Simulation summary

Crystal; Space group; Case; expt.; Method; Volume [Å³ per atom]
L12 scandium trialuminide; Pm-3m; -; -; r²SCAN; 17.0
delta-AuSn; P6_3/mmc; -; volume 22.35 Å³/atom (diffraction); r²SCAN; 23.0
HfCu2In; Fm-3m; -; -; PET-OMAD-S (machine-learned potential); 15.8
carbon; R-3m; +1.2% (0001) biaxial strain; unstrained C (Fd-3m): volume 5.67 Å³/atom (293 K, diffraction); rev-vdW-DF2; 9.1
zinc-blende beryllium monosulfide; F-43m; at a pressure of 3 GPa; -; GGA-PBEsol; 13.9
yttrium hexaboride; Pm-3m; at a pressure of 10 GPa; -; PET-OMAD-S (machine-learned potential); 9.1
LuAuSn; P63mc; -; LuAuSn (F-43m): volume 23.58 Å³/atom (diffraction); GGA-PBE; 23.2
B1 scandium monoantimonide; -; -; volume 24.87 Å³/atom (diffraction); GGA-PBEsol; 24.4